With r2SCAN, we obtain for Li3CrMnP2 (Pmm2, #25) a largest local moment of 3.73 Bohr magnetons, a magnetisation μ_0M of 0.00 T and an energy by which FM order is favored over the best competing order of -568 meV per magnetic atom.
Calculations on Lu2NiIrO6 (P2_1/c, #14) with r²SCAN+U yield a largest local moment of 1.64 Bohr magnetons, a magnetisation μ_0M of 0.11 T and an energy by which FM order is favored over the best competing order of 18 meV per magnetic atom.
With PBE, we obtain for Heusler Co2FeSi a largest local moment of 2.79 Bohr magnetons, a magnetisation μ_0M of 1.44 T, a magnitude of the spin polarisation of the Fermi-level density of states of 51 % and an energy by which FM order is favored over the best competing order of 96 meV per magnetic atom. When it is measured, the ordered moment is 2.6 μB (L2_1 full Heusler, for Fe, 300 K, XMCD at L2) and the saturation magnetisation is 1.508 T (L21).
With PBE, we obtain for CsCr2NS2 (Pmm2, #25) a largest local moment of 1.95 Bohr magnetons, a magnetisation μ_0M of 0.00 T and an energy by which FM order is favored over the best competing order of -124 meV per magnetic atom.